Calculated properties

According to r2SCAN+U, CrV<sub>2</sub>O<sub>5</sub> (Cc, #9) has a calculated least direct gap of 0.90 eV.
According to r2SCAN+U, LiMnFeO<sub>4</sub> (Cm, #8) has a calculated least direct gap of 1.86 eV.
At the HSE06+D3 level, gallium monoselenide (C2/m, #12) shows a calculated least direct gap of 2.43 eV and a density of 5.15 g/cm³. Experimentally, GaSe (hexagonal layered) has a smallest direct gap of 2.2 eV. Experimentally, GaSe (hexagonal) has a density of 5.03 g/cm³ (300 K).
According to r2SCAN, NaInSnS4 (P4122) has a calculated least direct gap of 1.73 eV.
At the PBE level, wolframite indium orthoniobate shows a calculated least direct gap of 3.30 eV.
According to r2SCAN, RbPdAuCl4 (C2/c, no. 15) has a calculated least direct gap of 0.21 eV.
According to HSE06, K<sub>2</sub>Ge<sub>4</sub>Se<sub>9</sub> (P1, #1) has a calculated least direct gap of 2.07 eV.
At the HSE06 level, MnThTe<sub>3</sub> (Cmcm, #63) shows a calculated least direct gap of 1.04 eV.
At the HSE06 level, Bi3OF7 (Cm) shows a calculated least direct gap of 5.41 eV, a density of 6.92 g/cm³ and an energy above competing phases of 42 meV/atom.
At the HSE06 level, Cr<sub>3</sub>TeBr<sub>4</sub>Cl<sub>3</sub> (P3m1, #156) shows a calculated least direct gap of 2.73 eV.
At the HSE06 level, arsenic diiodide (P-1, #2) shows a calculated least direct gap of 2.57 eV.
According to r2SCAN+U, Li<sub>2</sub>Co<sub>2</sub>(SO<sub>4</sub>)<sub>3</sub> (C2, #5) has a calculated least direct gap of 3.91 eV.
At the HSE06 level, NaCaHoH<sub>6</sub> (P-6, #174) (remark: 4f levels left out) shows a calculated least direct gap of 4.76 eV.
At the r2SCAN+rVV10 level, CuTiBr<sub>6</sub> (P-1, #2) shows a calculated least direct gap of 1.05 eV.
At the HSE06 level, GaAl<sub>3</sub>N<sub>4</sub> (Pmn2<sub>1</sub>, #31) shows a calculated least direct gap of 4.98 eV, a density of 4.04 g/cm³ and an energy above competing phases of 2 meV/atom. Measurements on Al0.75Ga0.25N (alloy, wurtzite, P63mc) find a band gap of 5.25 eV (film, 300 K, deep-UV photoluminescence).
According to HSE06, MgAl<sub>2</sub>Se<sub>4</sub> (P3m1, #156) has a calculated least direct gap of 0.94 eV and a density of 3.92 g/cm³.